Task: estimate the r2SCAN meta-GGA result for sulfur incorporated on the tellurium sublattice in Te$_{4}$Ti$_{5}$ (I4/m, #87) (1 out of 12).
Answer: substitution energy -1.17 eV

Task: estimate the r2SCAN meta-GGA result for CuSi$_{2}$Zr (P4/nmm, #129).
Answer: lattice constant a 3.691 Å and lattice constant c 9.085 Å

Task: estimate the GGA-PBEsol result for antimony incorporated on the tin sublattice in Rh$_{3}$Sn (Pm-3m, #221) (1 out of 8).
Answer: substitution energy -0.01 eV

Task: estimate the HISS result for stannite copper cadmium germanium selenide (remark: doubtful).
Answer: theoretical widest gap near the Fermi level 1.260 eV
When Cu2CdGeSe4 (I-42m) is measured, the band gap is 1.2 eV (α, stannite type).

Q: What does r2SCAN meta-GGA give for Cd3Hg2ZnSbSe5 (P1) (middle pair) (remark: doubtful)?
A: The interaction energy of the pair (negative for attraction) is -0.391 eV.

Q: What does r2SCAN meta-GGA give for Mo substituting for Ti (13-fold site) in Ti4In2C (I41/amd) (1 in 16)?
A: The lattice constant a is 4.202 Å, the lattice constant c is 25.66 Å, the mean distance from the doped site to its nearest neighbour is 2.169 Å and the change in volume per atom is -0.713 %.

Q: What does HSE06 hybrid DFT give for the (10-10) facet of Pd$_{5}$Zn (P-62m, #189) (film thickness 12.3 Å)?
A: The density of states within about 0.2 eV of the Fermi level is 0.855 states/eV per atom.

Task: estimate the r2SCAN meta-GGA result for a neutral Al-on-Mo antisite in MoIr5Al4 (P4/mmm) (40-atom cell).
Answer: density of states within about 0.4 eV of the Fermi level 0.267 states/eV per atom

Task: estimate the optB88-vdW result for the (0001) facet of GaRhZn$_{2}$ (P6$_{3}$/mmc, #194) (film thickness 11.9 Å) (remark: doubtful: it includes the strain energy of another functional's geometry).
Answer: surface energy 1.18 J/m²

Q: What does r2SCAN meta-GGA give for the neutral sulfur vacancy (next to 1 Cd and 3 Zn) in CdS$_{3}$Zn$_{2}$ (R3m, #160) (24-atom simulation cell)?
A: The mean outward shift of the defect site's first shell of neighbours is -0.159 Å and the largest shift of a host atom is 0.928 Å.

Task: estimate the GGA-PBEsol result for Au$_{4}$GaSb$_{2}$Sn (I4/mmm, #139) (remark: without LO-TO splitting).
Answer: highest zone-center phonon frequency 154 cm⁻¹

Q: What does HISS+SOC give for the (100) facet of CsHgNaTe$_{2}$ (I-4m2, #119) (film thickness 11.9 Å)?
A: The ionization potential is 4.68 eV.

Task: estimate the HISS result for the neutral calcium vacancy (12-fold site) in Ba$_{4}$Ca$_{3}$Mg (P4/mmm, #123) (32-atom simulation cell).
Answer: density of states within about 0.4 eV of the Fermi level 1.108 states/eV per atom

Task: estimate the HSE06 hybrid DFT result for the neutral sulfur vacancy (site 4 of 4) in Cd$_{2}$MgS$_{2}$Se (Cm, #8) (pure-element reservoirs, 36-atom supercell).
Answer: formation energy 3.47 eV

Task: estimate the r2SCAN meta-GGA result for the (100) facet of Ba$_{3}$Ga$_{2}$Pd$_{2}$ (Immm, #71) (film thickness 6.5 Å).
Answer: work function 2.60 eV

Q: What does GGA-PBEsol give for BaTbAgTe3 (Cmcm) (remark: not the ground state)?
A: The largest spin moment on one atom is 5.812 μB.

Task: estimate the r²SCAN+SOC result for Hf$_{2}$Se$_{7}$Te (Pm, #6).
Answer: density of states within about 0.4 eV of the Fermi level 0.124 states/eV per atom and energy of mixing from HfTe4 and HfSe4 in the P4/mcc structure 2.630 meV/atom

Task: estimate the HSE06 hybrid DFT result for the (100) facet of CuAl2-type iron digermanide (film thickness 8.7 Å).
Answer: density of states within about 0.2 eV of the Fermi level 0.308 states/eV per atom, spin polarisation near the Fermi level 13.87 % and largest spin moment on one atom 2.704 μB

Q: What does GGA-PBEsol give for the (100) facet of OSrTeZn (Cmc2$_{1}$, #36) (film thickness 8.5 Å)?
A: The surface energy is 0.45 J/m².

Q: What does r2SCAN meta-GGA give for hafnium incorporated on the vanadium sublattice (site 2 of 4) in Nb$_{3}$V$_{8}$Zr (P3m1, #156) (1 out of 24)?
A: The lattice constant a is 5.112 Å, the lattice constant c is 8.271 Å, the mean distance from the doped site to its 6 nearest neighbours is 2.684 Å and the change in volume per atom is 1.360 %.

Q: What does BLYP give for the (100) facet of Pd$_{2}$Sc$_{3}$ (P4/mbm, #127) (film thickness 3.6 Å)?
A: The work function is 2.54 eV.

Q: What does GGA-PBEsol give for the (110) facet of CoCu$_{3}$Ni (I4mm, #107) (film thickness 3.5 Å)?
A: The work function is 4.92 eV.

Q: What does optB88-vdW give for potassium trifluoromanganate (KMnF$_{3}$) (Pnma, #62) (remark: not the ground state)?
A: The largest spin moment on one atom is 4.591 μB.
In the lab, KMnF3 (Pnma) shows an ordered moment of 4.8 μB (for Mn, give or take 0.2, at 10 K, by neutron diffraction, on a powder).

Q: What does mBEEF give for iodine incorporated on the tellurium sublattice in Pb$_{2}$Se$_{2}$SnTe (P-3m1, #164) (1 out of 4)?
A: The substitution energy is 0.36 eV.

Q: What does SOGGA11 give for silicon incorporated on the carbon sublattice (next to 3 Ta and 3 Ti) in AlC$_{2}$TaTi$_{2}$ (P-3m1, #164) (1 out of 16)?
A: The substitution energy is 4.12 eV.

Q: What does PBEsol+DMFT give for nickel incorporated on the ruthenium sublattice (site 4 of 4) in Co$_{3}$Ru$_{2}$ (P3m1, #156) (25% Ni doping)?
A: The largest lasting moment of a d shell in the paramagnet is 0.859 μB and the largest instantaneous moment of a d shell is 1.664 μB.

Task: estimate the HSE06 hybrid DFT result for MgO$_{4}$Zn$_{3}$ (I4/mmm, #139).
Answer: lattice constant a 4.254 Å, lattice constant c 8.529 Å, density 6.119 g/cm³, mean distance to the nearest neighbour 2.118 Å and shortest distance between two atoms 2.102 Å

Task: estimate the PBEsol+DMFT result for AgBiCuO$_{4}$ (P-1, #2).
Answer: largest lasting moment of a d shell in the paramagnet 0.573 μB and largest instantaneous moment of a d shell 0.843 μB

Task: estimate the PET-MAD-S 1.6 (machine-learned potential) result for MgSc$_{4}$Zr (P4/mmm, #123).
Answer: formation energy 0.03 eV per atom

Task: estimate the HSE06 hybrid DFT result for the (010) facet of CCsNSe (Pnma, #62) (film thickness 9.5 Å).
Answer: electron affinity 1.14 eV

Q: What does HSE06 hybrid DFT give for V substituting for Si in stishovite (SiO2) (P42/mnm) (1 in 16)?
A: The lattice constant a is 4.196 Å, the lattice constant c is 2.681 Å, the mean distance from the doped site to its 6 nearest neighbours is 1.873 Å and the change in volume per atom is 1.492 %.

Q: What does r2SCAN meta-GGA give for the (10-10) facet of GaNi$_{4}$SbZr$_{2}$ (P-3m1, #164) (film thickness 10.7 Å)?
A: The density of states within about 0.2 eV of the Fermi level is 0.678 states/eV per atom.